First-principles data

compound & space group & case & theory & remark & calculated bandgap energy [eV] & observed \\
\hline
Mn$_6$PbGe & P4/mmm & - & MS2 & not the ground state & 0.00 & - \\
Mn3Cu3Sn2 & P4mm & - & LDA (VWN) & - & 0.00 & - \\
ZrI4 & P2/c & +1.2% uniaxial strain along [100] & HSE06 & - & 2.56 & - \\
Nb3MoS8 & Pmm2 & - & rev-vdW-DF2 & - & 0.00 & - \\
B1 NaF & - & [110] axis strained uniaxially by +1% & LDA & - & 6.43 & unstrained NaF (Fm-3m): optical gap = 10.6 eV (lowest absorption peak) \\
ordered In$_{0.5}$Ga$_{1.5}$O$_3$ & R3 & +3% (0001) biaxial strain & HSE06@PBE & - & 3.50 & In0.5Ga1.5O3 (alloy): band gap = 4.55 eV (PLD film) \\
Ga$_3$PAs$_2$ & P3m1 & - & HSEsol & - & 1.68 & - \\
HfVSe$_4$ & - & 2D form, fixed HfVS$_4$ cell & PBEsol & - & 0.00 & - \\
Mn2AlBi3 & No. 187 & at 9 GPa & LDA & - & 0.00 & - \\
Na$_2$Ti$_2$Sb$_2$O & I4/mmm & +1.2% (110) biaxial strain & PBE & - & 0.00 & - \\
NiAs-type MgTe & - & -2% (10$\bar{1}$0) biaxial strain & GW (G0W0 from PBE) & - & 1.49 & unstrained MgTe (phase not stated): band gap = 3.49 eV \\
In$_3$Al$_2$GaS$_6$ & - & 2D form & LDA & - & 2.08 & - \\
GaBP$_2$ & P$\bar{4}$m2 & -3% (001) biaxial strain & r2SCAN & - & 0.21 & - \\
tetragonal PbTiO$_3$ & P4mm & +1% (110) biaxial strain & PBE0 & - & 4.00 & - \\
Hf$_4$ZrC$_2$N$_3$ & Imm2 & -1.5% (001) biaxial strain & PBE & - & 0.00 & - \\
CsLiTa$_2$O$_6$ & Pmm2 & - & HSE06@PBE & - & 4.70 & - \\